Computed values

Sn2Ge3Si3 in Cm, +1% uniaxial strain along [100]; GFN1-xTB (tight binding); volume per atom 25 Å³/atom
orthorhombic V2WMoTe8 in Pmm2, orthorhombic, (010)-plane biaxial strain: +1.5%; rev-vdW-DF2; volume per atom 25 Å³/atom
rhombohedral TlAsF6 in R-3, rhombohedral; r²SCAN; volume per atom 15 Å³/atom
trigonal Ga3N2As in P3m1, trigonal, (0001)-plane biaxial strain: +1%; PET-OMat-S (machine-learned potential); volume per atom 15 Å³/atom
CsCl-type RhAl, at 6 GPa; PBEsol; volume per atom 13 Å³/atom
trigonal Hf3Ti3C4 in P3m1, trigonal; r²SCAN; volume per atom 14 Å³/atom
wurtzite AlN in P63mc, hexagonal, (10-10)-plane biaxial strain: -0.8%; PBEsol; volume per atom 10 Å³/atom; vs observed: unstrained AlN (P63mc): volume 10.43 Å³/atom (diffraction)
rock-salt GeC in Fm-3m, cubic; LAK; volume per atom 10 Å³/atom
rhombohedral CdZn4Se5 in R3m, rhombohedral, (0001)-plane biaxial strain: -1.5%; Stillinger-Weber (force field); volume per atom 23 Å³/atom
cubic Se in Pm-3m, cubic, Pm-3m starting model; LDA; volume per atom 21 Å³/atom; vs observed: Se (P21/c): volume 28.47 Å³/atom (173 K, diffraction)
tetragonal FeCo2NiGe8 in P4/mmm, tetragonal, at 4 GPa; PBEsol; volume per atom 14 Å³/atom
tetragonal Fe5Co4Pd in P4/mmm, tetragonal, (001)-plane biaxial strain: -2%; EAM (force field); volume per atom 12 Å³/atom
rutile VO2; SevenNet-0 (machine-learned potential); volume per atom 10 Å³/atom; vs observed: volume 9.77 Å³/atom (diffraction)
trigonal Sc2InN3 in P-3m1, trigonal, (10-10)-plane biaxial strain: +1%; r²SCAN; volume per atom 12 Å³/atom
BAs in P63/mmc; GFN1-xTB (tight binding) (remark: doubtful: it relaxed to a cell whose proportions differ from the given one's by over 8%); volume per atom 12 Å³/atom; vs observed: BAs (F-43m): volume 13.63 Å³/atom (diffraction)
B1 TaC; rSCAN; volume per atom 11 Å³/atom; vs observed: volume 11.04 Å³/atom (diffraction)
Zn3S2Se in P3m1; Stillinger-Weber (force field); volume per atom 21 Å³/atom
tetragonal B4SbAs2P in P-42m, tetragonal; GFN1-xTB (tight binding); volume per atom 14 Å³/atom
trigonal MgZn2O3 in P3m1, trigonal, (10-10)-plane biaxial strain: +3%; rigid-ion Morse (force field); volume per atom 12 Å³/atom
orthorhombic Ti3NiSi8 in Cmmm, orthorhombic; PBEsol; volume per atom 15 Å³/atom
rhombohedral CuSbS2 in R-3m, rhombohedral; PBE; volume per atom 19 Å³/atom; vs observed: CuSbS2 (Pnma): volume 20.70 Å³/atom (diffraction)
tetragonal WMoO6 in P4/mmm, tetragonal; PBE; volume per atom 14 Å³/atom
hexagonal Pd2Ge in P63/mmc, hexagonal, at 6 GPa; revPBE; volume per atom 15 Å³/atom
theta-TaN in P-6m2, hexagonal; SCAN; volume per atom 11 Å³/atom; vs observed: volume 10.78 Å³/atom (diffraction)
Zn2SSe in P3m1; PBE; volume per atom 22 Å³/atom
rhombohedral MgGeTi2O6 in R3, rhombohedral; PBE; volume per atom 11 Å³/atom
Zr4TiN5 in R-3m, +1% biaxial strain in the (0001) plane; PET-OMat-S (machine-learned potential); volume per atom 12 Å³/atom
trigonal RhCo2Ni in P3m1, trigonal; PBE; volume per atom 12 Å³/atom
orthorhombic YRe2SiC in Cmcm, orthorhombic, at 4 GPa; PBE; volume per atom 15 Å³/atom
monoclinic Ge3Si5 in Cm, monoclinic; PBE; volume per atom 22 Å³/atom
cubic K3TeF in Pm-3m, cubic, (001)-plane biaxial strain: +2.4%; PBEsol; volume per atom 30 Å³/atom
orthorhombic CaNi7Cd2In4 in Ibam, orthorhombic; PBE; volume per atom 17 Å³/atom